DFT results

LAK predicts that tetragonal Ge2W (I4/mmm) (+2.4% biaxial strain in the (001) plane) has a volume per atom of 15.9 Å³/atom. MACE-MPA-0+D3(BJ) (machine-learned potential) gives monoclinic C2H6Zn (P2_1/c) (at 8 GPa) (remark: doubtful: it relaxed to a cell whose proportions differ from the given one's by over 8%) a lowest optical phonon frequency at Γ (imaginary shown as negative) of 83.06 1/cm. MACE-MPA-0+D3(BJ) (machine-learned potential) predicts that orthorhombic CClF3 (Cmc2_1) (remark: doubtful: it relaxed to a cell whose proportions differ from the given one's by over 8%) has a volume per atom of 16.7 Å³/atom. MS1 gives BeZnPb2As4 (Ama2) a calculated VBM–CBM gap of 0.00 eV. DFT (PBEsol) gives monoclinic Al2Cu4InS4ScSe4 (C2) (-2% biaxial strain in the (100) plane) a volume per atom of 20.4 Å³/atom. SCAN+rVV10 gives rhombohedral InMoN2 (R-3m) a near-Fermi-level density of states (DOS, window half-width ≈ 0.2 eV) of 0.553 states/eV per atom and a mean Fermi velocity ⟨vF⟩ of 4.064 10⁵ m/s. DFT (r2SCAN) predicts that tetragonal Te4Zr5 (I4/m) (-3% biaxial strain in the (001) plane) has a unit cell dimension a of 10.53 Å, a cell parameter along the c axis of 3.973 Å, a volumetric mass density of 7.280 g/cm3, a ⟨dNN⟩ of 2.913 Å, a shortest Zr nearest-neighbour distance of 2.898 Å and a d_max from Zr to its first coordination shell of 3.141 Å. In experiments on unstrained Te4Zr5 (I4/m), a = 10.766, c = 3.842 Å (293 K, diffraction). HSE03 predicts that epsilon-OTi has a near-Fermi-level density of states (DOS, window half-width ≈ 0.2 eV) of 0.073 states/eV per atom.